According to DFT (PBEsol), RbMg2AsSe (space group I-4m2) (under biaxial strain of -1% in the (001) plane) has a volume of 31.3 Å³/atom.
According to MACE-MPA-0 (machine-learned potential), InBN2 (space group Pmmn) has a volume of 12.6 Å³/atom.
At the DFT (PBE) level, Na2TaNbO6 (space group P4/mmm) (-2% biaxial strain in the (001) plane) shows a volume of 12.2 Å³/atom.
At the DFT (PBEsol) level, nickeline (NiAs) (space group P63/mmc) (at 5 GPa) shows a volume of 13.6 Å³/atom. As measured, NiAs (P63/mmc) at ambient pressure has a volume of 14.07 Å³/atom (diffraction).
At the r2SCAN meta-GGA level, ordered Ga1.5Al0.5BN3 (space group Cm) (10 GPa) shows a volume of 9.0 Å³/atom.
At the rVV10 level, GeSi3C3Sn (space group P3m1) shows a volume of 14.6 Å³/atom.
At the DFT (PBE) level, Hf2Ru5N7 (space group C2/m) shows a volume of 10.3 Å³/atom.
At the DFT-LDA level, Cd6SeSTe4 (space group P3) (under uniaxial strain of +1.2% in the [1-100] direction) shows a volume of 30.6 Å³/atom.
At the vdW-DF-cx level, PHF2 (space group P2_12_12_1) (under biaxial strain of -1.5% in the (001) plane) shows a volume of 11.5 Å³/atom.
According to PBE+D3(BJ), Cd2SnZnO4 (space group Pmm2) (under uniaxial strain of -1% in the [001] direction) has a volume of 15.5 Å³/atom.
At the DFT (PBE) level, HgZn5S4Se2 (space group Cm) (under biaxial strain of +1.5% in the (001) plane) shows a volume of 22.7 Å³/atom.
According to PET-MAD-S 1.6 (machine-learned potential), SnTi2HfO6 (space group P4/mmm) (6 GPa) has a volume of 11.1 Å³/atom.